Q: What does PBEsol give for a 2D form of Pt<sub>3</sub>TeS<sub>2</sub>Se<sub>3</sub> (strained +1% along both in-plane axes)?
A: The computed smallest direct gap is 1.427 eV.

Task: estimate the r2SCAN result for Nb<sub>3</sub>AsP<sub>2</sub> (space group C2) (-0.8% (001) biaxial strain).
Answer: longest distance from P to its first shell of neighbours 2.587 Å and strain normal to the (001) plane 0.336 %

Q: What does PBEsol give for Ni<sub>2</sub>GeSi (space group Pmn2<sub>1</sub>) (uniaxially strained by +1.5% along [001], zero transverse strain)?
A: The density of states within about 0.2 eV of the Fermi level is 0.305 states/eV per atom, the energy relative to the unstrained cell is 1.786 meV/atom and the uniaxial stress, positive in tension is 2.987 GPa.

Q: What does PBE+D3(BJ) give for KF (space group Fm-3m)?
A: The computed band gap is 6.2 eV.
Measurements on it find a band gap of 10.8 eV.

Q: What does PBE give for TaZrHfO<sub>6</sub> (space group P3m1) (sheared by +1.12% between the [11-20] and [0001] axes)?
A: The computed band gap is 0.0 eV.

Q: What does PBE give for GeSi<sub>9</sub> (space group R3m) (-1% [1-100] uniaxial strain)?
A: The lattice constant c is 47.63 Å, the density is 2.624 g/cm³, the mean distance to the nearest neighbour is 2.365 Å, the shortest distance from Ge to its first shell of neighbours is 2.383 Å, the longest distance from Ge to its first shell of neighbours is 2.422 Å and the mean transverse strain is 0.205 %.

Q: What does rev-vdW-DF2 give for WTiMo2S8 (space group Pmm2)?
A: The formation energy is -1.1 eV/atom.

Task: estimate the PBEsol result for IrAl (space group Pm-3m) (on the lattice of CoAl).
Answer: density of states within about 0.2 eV of the Fermi level 0.148 states/eV per atom, shear modulus (Hill average) 207.2 GPa, Young's modulus (Hill average) 548.2 GPa, elastic constant C11 717.0 GPa, elastic constant C12 413.8 GPa and elastic constant C44 255.5 GPa

Task: estimate the PBEsol result for GaAl2PAs2 (space group P3m1) (-1% biaxial strain in the (0001) plane).
Answer: strain normal to the (0001) plane 0.526 %

Q: What does PBE give for ZnSe?
A: The volume is 24 Å³/atom.
In the lab, it shows a volume of 22.55 Å³/atom (diffraction).

Q: What does PBE give for AlNi<sub>2</sub>Er<sub>2</sub>Ge<sub>4</sub> (space group Cmce)?
A: The formation energy is -0.5 eV/atom.

Task: estimate the MEAM (force field) result for CoFeMn<sub>2</sub> (space group P4mm) (+0.75% (110) biaxial strain).
Answer: volume 12 Å³/atom